{"formula": "HfMoGa", "sg": "Imma", "xc": "PBEsol", "E_form [eV atom⁻¹]": -0.36}
{"formula": "Ga₂AlBP₄", "sg": "P3m1", "xc": "r2SCAN", "remark": "without LO-TO splitting", "highest Γ-point phonon frequency [cm^-1]": 694}
{"formula": "Cu₂MgGeS₂Te₂", "sg": "Fmm2", "xc": "r2SCAN", "remark": "doubtful", "mh* (harmonic average over directions) [m_0]": 0.337}
{"formula": "V₂CrW₃Pt₆", "sg": "C2/m", "xc": "HSE06", "remark": "not the ground state", "total magnetic moment per atom [Bohr magnetons per atom]": 0.29}
{"formula": "GaAlO₃", "sg": "Cm", "experimental value": "GaAlO3 (alloy, R-3c): band gap 6.45 eV (film, XPS energy-loss onset)", "xc": "evGW0@PBEsol", "computed Eg [eV]": 5.84}
{"formula": "ZnGa₂SiP₄", "sg": "I4̄2m", "xc": "r2SCAN", "E_form [eV atom⁻¹]": -0.46}
{"formula": "SrYAl₄", "sg": "F4̄3m", "case": "+0.5% biaxial strain parallel to (110)", "xc": "PET-OMAD-S (machine-learned potential)", "energy relative to the unstrained structure [meV/atom]": 0.391, "average in-plane stress (σxx + σyy)/2 (tensile > 0) [GPa]": 0.631}
{"formula": "Ca₃ZnAl₃In₂", "sg": "P6̄2m", "xc": "r²SCAN+D3(BJ)", "electronic density of states near the Fermi level (within about 0.2 eV) [states/eV per atom]": 0.364}
{"formula": "Ti4C2SiSn", "sg": "P-6m2", "xc": "PET-OMAD-S (machine-learned potential)", "C44 [GPa]": 114.9, "ν (Hill average)": 0.226, "polycrystalline longitudinal elastic wave velocity vl [km/s]": 7.111, "transverse wave speed cT in a polycrystalline solid [km/s]": 4.232, "ΘD (elastic) [K]": 585.0}
{"formula": "Y₃RhGa₃Si₂", "sg": "P6̄2m", "xc": "SevenNet-0 (machine-learned potential)", "min. optical phonon freq. at Γ (imag. as negative) [cm^-1]": 66.99}
{"formula": "ScInZr₂B₄", "sg": "Cmmm", "xc": "MACE-MPA-0 (machine-learned potential)", "volume [Å3/atom]": 14.7}
{"formula": "NbPtGa", "sg": "F4̄3m", "xc": "r2SCAN", "me* [m_0]": 0.15}
{"formula": "La₂Rh₃Ni", "sg": "R3̄m", "xc": "PBEsol", "E_form [eV atom⁻¹]": -0.62}
{"formula": "InAs", "sg": "P42/mnm", "experimental value": "InAs (F-43m): volume 27.79 Å³/atom (diffraction)", "xc": "LDA", "volume [Å3/atom]": 28.7}
{"formula": "ZrVSi₂O₇", "sg": "C2", "xc": "CHGNet 0.3.0 (machine-learned potential)", "G_VRH [GPa]": 41.19, "VRH Young's modulus [GPa]": 111.2, "ν (Hill average)": 0.350, "polycrystalline longitudinal elastic wave velocity vl [km/s]": 6.807, "transverse wave speed cT in a polycrystalline solid [km/s]": 3.269, "ΘD (elastic) [K]": 475.9}
{"formula": "In₃AlN₂SbP", "sg": "Cm", "xc": "LDA", "volume [Å3/atom]": 20.1}
{"formula": "Eu₂Mg₂SiGe", "sg": "Pmc2₁", "xc": "HSE06", "electronic density of states near the Fermi level (within about 0.4 eV) [states/eV per atom]": 0.091, "spin polarisation of the electronic states near the Fermi level [%]": 68.82, "maximum local spin moment [μB]": 6.978}
{"formula": "MgTiF6", "sg": "Fm-3m", "xc": "PET-MAD-S 1.6 (machine-learned potential)", "volume [Å3/atom]": 14.2}
{"formula": "Cu3InGa2Te6", "sg": "Cm", "xc": "LDA", "electronic density of states near the Fermi level (within about 0.4 eV) [states/eV per atom]": 0.186}
{"formula": "Sn₂Zn₂SSe₃", "sg": "R3m", "xc": "evGW@r²SCAN", "computed Eg [eV]": 1.05}
{"formula": "Na2InBiIBr5", "sg": "P1", "xc": "DD-r²SCANH+SOC", "computed Eg [eV]": 2.11}
{"formula": "YScSn₂", "sg": "Amm2", "xc": "HSE06", "computed Eg [eV]": 0.00}
{"formula": "LiZrIn₆", "sg": "P4/mmm", "xc": "PBEsol", "E_form [eV atom⁻¹]": -0.22}
{"formula": "LuIr", "sg": "P63/mmc", "case": "+1.2% uniaxial strain along [0001]", "experimental value": "unstrained LuIr (Pm-3m): volume 18.46 Å³/atom (diffraction)", "xc": "MACE-MPA-0 (machine-learned potential)", "remark": "doubtful: it relaxed to a cell whose proportions differ from the given one's by over 8%", "volume [Å3/atom]": 21.8}
{"formula": "Ta₆PtAg", "sg": "Pm3̄", "xc": "mBEEF", "computed Eg [eV]": 0.00}
{"formula": "Ca₂La₄In₂SO", "sg": "I4/mmm", "xc": "HSE06", "electronic density of states near the Fermi level (within about 0.4 eV) [states/eV per atom]": 0.439, "highest phonon frequency at q = 0 for the cell used in the calculation [cm^-1]": 345.7}
{"formula": "cadmium metaborate", "sg": "Cccm", "case": "under uniaxial strain of -0.8% in the [100] direction", "xc": "PBEsol", "volume [Å3/atom]": 9.3}
{"formula": "Ta₂MoSe₄Te₂", "sg": "P3m1", "xc": "optB88-vdW", "electronic density of states near the Fermi level (within about 0.2 eV) [states/eV per atom]": 0.752}
{"formula": "Ca₂SCl₂", "sg": "P3̄m1", "xc": "rev-vdW-DF2", "volume [Å3/atom]": 25.4}
{"formula": "La₂GaSn", "sg": "Amm2", "case": "in the unit cell of Sr₂GaSn", "xc": "r2SCAN", "bulk resistivity at room temperature [μΩ·cm]": 118.8}
{"formula": "InGa₂Se₂", "sg": "Cm", "case": "in the unit cell of InGa₂Te₂", "xc": "PBEsol", "avg. NN distance rNN [Å]": 2.832, "mean distance between the selenium site and the 6 closest atoms [Å]": 2.903}
{"formula": "BiTeF", "sg": "P63mc", "case": "-2% biaxial strain in the (0001) plane", "xc": "PBEsol", "energy relative to the unstrained structure [meV/atom]": 5.270, "average in-plane stress (σxx + σyy)/2 (tensile > 0) [GPa]": -1.607}